{"formula": "Zr2Sn (100)", "sg": "Pnma", "case": "5.9 Å thick", "xc": "PBEsol", "electron work function [eV]": 3.87}
{"formula": "fluorite-type magnesium difluoride", "xc": "HSE06", "unit cell dimension a [Å]": 4.928, "volumetric mass density [g/cm^3]": 3.459, "mean nearest-neighbor separation [Å]": 2.134, "mean separation ⟨d⟩ between magnesium and its 8 closest neighbors [Å]": 2.134, "lab value": "MgF2 (sellaite, P42/mnm): density = 3.15 g/cm³ (298 K)"}
{"formula": "CoAgCu5", "sg": "P1", "xc": "r2SCAN", "unit cell dimension a [Å]": 3.658, "unit-cell parameter b [Å]": 4.513, "c-axis lattice parameter [Å]": 5.794}
{"formula": "VSnSe4", "sg": "C2/m", "xc": "r2SCAN+D3(BJ)", "enthalpy of formation [eV/atom]": -0.60}
{"formula": "In3GaP2Sb2", "sg": "Pm", "case": "neutral P vacancy defect (VP) (next to 2 Ga and 2 In), 32-atom supercell", "xc": "HSE06", "DOS near EF (about ±0.4 eV) [states/eV per atom]": 0.132}
{"formula": "In2S3", "case": "As substituting for S (site 3 of 3) in a sheet, 1 in 12", "xc": "r2SCAN", "unit cell dimension a [Å]": 3.952, "unit-cell parameter b [Å]": 6.392, "z_max − z_min of the atomic positions [Å]": 7.866, "mean distance between the dopant and its 3 nearest neighbours [Å]": 2.910, "per-atom area change ΔA/A0 [%]": -0.168}
{"formula": "Hf2MoRu (110)", "sg": "P4/mmm", "case": "4.6 Å thick", "xc": "HSE06", "DOS near EF (about ±0.2 eV) [states/eV per atom]": 0.923}
{"formula": "wurtzite-stannite Cu2HgGeS4", "sg": "Pmn21", "case": "Br substituting for S (BrS) (site 2 of 3), 1 out of 16", "xc": "r2SCAN", "unit cell dimension a [Å]": 7.726, "unit-cell parameter b [Å]": 6.575, "c-axis lattice parameter [Å]": 6.425, "mean distance between the dopant and its 4 nearest neighbours [Å]": 2.676, "relative change in volume per atom [%]": 2.505}
{"formula": "Li2ReBr6", "sg": "P-31m", "case": "2D form, 2-layer-thick film", "xc": "HSE06", "remark": "not the ground state", "total magnetic moment per atom [μB per atom]": 0.33}
{"formula": "MgZn3S2Se2", "sg": "Pmm2", "xc": "r2SCAN", "conduction-band effective mass [m_e]": 0.18}
{"formula": "OsCd2C6N6", "sg": "P-31m", "case": "neutral N vacancy defect (VN), 30-atom supercell", "xc": "DD-r2SCANH", "remark": "doubtful", "calculated widest band gap in the vicinity of the Fermi level [eV]": 2.601}
{"formula": "Na2MoCl4F2", "sg": "C2/m", "xc": "LDA", "total magnetic moment per atom [μB per atom]": 0.22}
{"formula": "omega-titanium (10-11)", "case": "20.5 Å thick", "xc": "r2SCAN", "specific surface energy [J/m^2]": 2.21, "lab value": "Ti (phase not stated): mean surface energy = 1.69 J/m² (at the melting point)"}
{"formula": "Sc2IrInO8", "sg": "Cmmm", "case": "neutral Li interstitial defect (Li_i), 24-atom supercell", "xc": "r2SCAN", "DOS near EF (about ±0.4 eV) [states/eV per atom]": 0.403}
{"formula": "Ca2Pt3Zn", "sg": "R-3m", "case": "neutral H interstitial defect (H_i), pure-element reservoirs, 24-atom supercell", "xc": "vdW-DF3-opt2", "remark": "doubtful: it includes the strain energy of another functional's geometry", "defect formation energy [eV]": 0.15}
{"formula": "Ba3Y4O9", "sg": "R3", "xc": "DD-RSH-CAM", "calculated widest band gap in the vicinity of the Fermi level [eV]": 6.323, "calculated HOMO-LUMO gap [eV]": 6.323, "lab value": "band gap = 5.59 eV (powder, diffuse reflectance)"}